Computed values

Task: estimate the r²SCAN+D3(BJ) result for CdI2-type titanium ditelluride (+1.5% [1$\bar{1}$00] uniaxial strain).
Answer: lattice constant a 3.820 Å, lattice constant c 6.513 Å, density 6.172 g/cm³, mean distance to the nearest neighbour 2.761 Å, shortest distance from Te to its first shell of neighbours 2.761 Å and longest distance from Te to its first shell of neighbours 2.773 Å
In the lab, unstrained TiTe2 (CdI2 type, P-3m1) shows a = 3.764 Å (X-ray diffraction) and a density of 6.26 g/cm³ (X-ray diffraction).

Task: estimate the r²SCAN+D3(BJ) result for HfSnPtSe$_6$ (R3, No. 146) (under biaxial strain of -2.4% in the (0001) plane).
Answer: lattice constant a 6.319 Å, lattice constant c 18.89 Å, density 7.367 g/cm³, mean distance to the nearest neighbour 2.557 Å, shortest distance from Pt to its first shell of neighbours 2.525 Å and longest distance from Pt to its first shell of neighbours 2.527 Å

Task: estimate the r²SCAN result for TiMo$_2$Ru (F$\bar{4}$3m, No. 216) (under 9 GPa pressure).
Answer: lattice constant a 6.149 Å, density 9.736 g/cm³, mean distance to the nearest neighbour 2.663 Å and mean distance from the Mo site to its 8 nearest neighbours 2.663 Å

Task: estimate the HSE06 result for In3Al2P3As2 (Imm2) (-1% biaxial strain in the (001) plane).
Answer: lattice constant a 4.057 Å, lattice constant b 4.067 Å, lattice constant c 29.39 Å, density 4.390 g/cm³, mean distance to the nearest neighbour 2.483 Å and shortest distance from P to its first shell of neighbours 2.400 Å

Q: What does HSE06 give for potassium hexafluoroosmate(V) (KOsF$_6$) (R$\bar{3}$, No. 148)?
A: The lattice constant a is 7.660 Å, the lattice constant c is 7.631 Å, the density is 4.411 g/cm³ and the mean distance to the nearest neighbour is 2.010 Å.
Experiment gives it a = 7.487, c = 7.487 Å (rhombohedral, X-ray powder diffraction).

Q: What does PBEsol give for Mo$_2$InGaO$_6$ (Pm, No. 6)?
A: The lattice constant a is 5.327 Å, the lattice constant b is 3.180 Å, the lattice constant c is 7.713 Å, the density is 6.070 g/cm³, the mean distance to the nearest neighbour is 1.975 Å and the β of the conventional cell is 98.35 °.

Task: estimate the r²SCAN result for mercuric telluride (HgTe) (P4$_2$/mnm, No. 136).
Answer: lattice constant a 8.039 Å, lattice constant c 4.648 Å, density 7.257 g/cm³ and mean distance to the nearest neighbour 2.812 Å
Experimentally, HgTe (F-43m) has a density of 8.079 g/cm³ (single crystal, 290 K).

Task: estimate the r²SCAN result for Mo$_2$Ru$_4$AgAl (R$\bar{3}$m, No. 166) (-3.6% [0001] uniaxial strain).
Answer: lattice constant a 4.384 Å, lattice constant c 20.54 Å, density 10.65 g/cm³, mean distance to the nearest neighbour 2.510 Å, shortest distance from Mo to its first shell of neighbours 2.515 Å and longest distance from Mo to its first shell of neighbours 3.081 Å

Q: What does PBEsol give for KNa$_2$BP$_2$ (I4/mmm, No. 139)?
A: The lattice constant a is 4.820 Å, the lattice constant c is 13.14 Å, the density is 1.717 g/cm³ and the mean distance to the nearest neighbour is 2.402 Å.

Q: What does r²SCAN give for Ti3MnFe2 (P4/mmm) (at 4 GPa)?
A: The lattice constant a is 2.928 Å, the lattice constant c is 8.839 Å, the density is 6.796 g/cm³, the mean distance to the nearest neighbour is 2.537 Å, the shortest distance from Mn to its first shell of neighbours is 2.551 Å and the longest distance from Mn to its first shell of neighbours is 2.551 Å.

Q: What does r²SCAN give for BaAgGe$_3$ (Fmm2, No. 42) (remark: doubtful: the k-mesh, or the interpolation on it, may be too coarse)?
A: The lattice constant a is 6.589 Å and the lattice constant b is 6.627 Å.

Q: What does r²SCAN+D3(BJ) give for Ga$_2$SeS (R3m, No. 160) (+1% [1$\bar{1}$00] uniaxial strain)?
A: The lattice constant a is 3.694 Å, the density is 4.496 g/cm³, the mean distance to the nearest neighbour is 2.392 Å, the shortest distance from Ga to its first shell of neighbours is 2.354 Å, the longest distance from Ga to its first shell of neighbours is 2.439 Å and the mean transverse strain is -0.230 %.

Task: estimate the r²SCAN result for Ca2SSe (P4/mmm).
Answer: lattice constant a 4.121 Å, lattice constant c 5.828 Å, density 3.208 g/cm³, mean distance to the nearest neighbour 2.914 Å, shortest distance from Ca to its first shell of neighbours 2.914 Å and longest distance from Ca to its first shell of neighbours 2.914 Å

Task: estimate the r²SCAN result for HfPtSi (F$\bar{4}$3m, No. 216) (under 10 GPa pressure).
Answer: lattice constant a 5.961 Å, density 12.59 g/cm³, mean distance to the nearest neighbour 2.581 Å, shortest distance from Hf to its first shell of neighbours 2.581 Å, longest distance from Hf to its first shell of neighbours 2.581 Å and change in volume -4.925 %

Q: What does r²SCAN give for LiVF$_6$ (C2/m, No. 12) (+1.2% [001] uniaxial strain)?
A: The lattice constant a is 9.015 Å, the lattice constant b is 5.332 Å, the lattice constant c is 5.222 Å, the density is 2.790 g/cm³, the mean distance to the nearest neighbour is 1.808 Å and the shortest distance from V to its first shell of neighbours is 1.779 Å.

Task: estimate the PBEsol result for AgInSn (Ima2, No. 46).
Answer: lattice constant a 5.727 Å, lattice constant b 6.845 Å, lattice constant c 6.813 Å, density 8.490 g/cm³ and mean distance to the nearest neighbour 2.918 Å

Q: What does r²SCAN give for MgZn$_3$S$_4$ (P$\bar{4}$3m, No. 215)?
A: The lattice constant a is 5.454 Å, the density is 3.569 g/cm³ and the mean distance to the nearest neighbour is 2.353 Å.

Q: What does r²SCAN give for Ta$_3$In (P4/mmm, No. 123)?
A: The lattice constant a is 3.431 Å, the lattice constant c is 6.357 Å, the density is 14.59 g/cm³, the mean distance to the nearest neighbour is 2.868 Å, the shortest distance from Ta to its first shell of neighbours is 2.834 Å and the longest distance from Ta to its first shell of neighbours is 3.431 Å.

Task: estimate the r²SCAN result for CrIr$_3$ (Pm$\bar{3}$m, No. 221) (+2% [111] uniaxial strain).
Answer: lattice constant a 3.824 Å, density 18.68 g/cm³, mean distance to the nearest neighbour 2.683 Å, shortest distance from Cr to its first shell of neighbours 2.683 Å, longest distance from Cr to its first shell of neighbours 2.725 Å and mean transverse strain -0.301 %
In experiments on unstrained CrIr3 (α', ordered Cu3Au type, Pm-3m), a = 3.801 Å.

Task: estimate the r²SCAN result for Ga2AlN2P (P3m1) (-1% biaxial strain in the (11-20) plane).
Answer: lattice constant a 3.342 Å, lattice constant c 8.371 Å, density 4.587 g/cm³, mean distance to the nearest neighbour 2.002 Å, shortest distance from Ga to its first shell of neighbours 1.943 Å and longest distance from Ga to its first shell of neighbours 2.022 Å

Q: What does HSE06 give for chalcostibite copper antimony disulfide (Pnma, No. 62) (+1.2% [100] uniaxial strain)?
A: The lattice constant a is 6.140 Å, the lattice constant b is 3.800 Å, the lattice constant c is 14.54 Å, the density is 4.882 g/cm³, the mean distance to the nearest neighbour is 2.356 Å and the shortest distance from S to its first shell of neighbours is 2.327 Å.
Experiment gives CuSbS2 (Pnma) a = 6.018, b = 3.796, c = 14.495 Å (diffraction, on the paper's own axes). Experiment gives unstrained CuSbS2 (chalcostibite, Pnma) a density of 4.95 g/cm³.

Q: What does r²SCAN give for wurtzite GaN (P63mc)?
A: The lattice constant a is 3.183 Å, the lattice constant c is 5.184 Å, the density is 6.114 g/cm³, the mean distance to the nearest neighbour is 1.946 Å and the mean distance from Ga to its 4 nearest neighbours is 1.947 Å.
Experimentally, it has a = 3.19, c = 5.19 Å (wurtzite, 300 K) and a density of 6.1 g/cm³ (hexagonal, 293 K).

Task: estimate the r²SCAN result for In$_5$NP$_3$As (Imm2, No. 44).
Answer: lattice constant a 4.094 Å, lattice constant b 4.095 Å, lattice constant c 28.45 Å, density 5.264 g/cm³ and mean distance to the nearest neighbour 2.467 Å

Q: What does r²SCAN give for delafossite CuAlO2 (R-3m) (-0.8% uniaxial strain along [11-20])?
A: The lattice constant a is 2.843 Å, the lattice constant c is 16.96 Å, the density is 5.167 g/cm³, the mean distance to the nearest neighbour is 1.870 Å, the shortest distance from O to its first shell of neighbours is 1.861 Å and the longest distance from O to its first shell of neighbours is 1.908 Å.
Experimentally, unstrained CuAlO2 (CsCl2I type, R-3m) has a = 2.87, c = 16.98 Å. Experimentally, unstrained CuAlO2 (rhombohedral, R-3m) has a density of 5.104 g/cm³ (X-ray).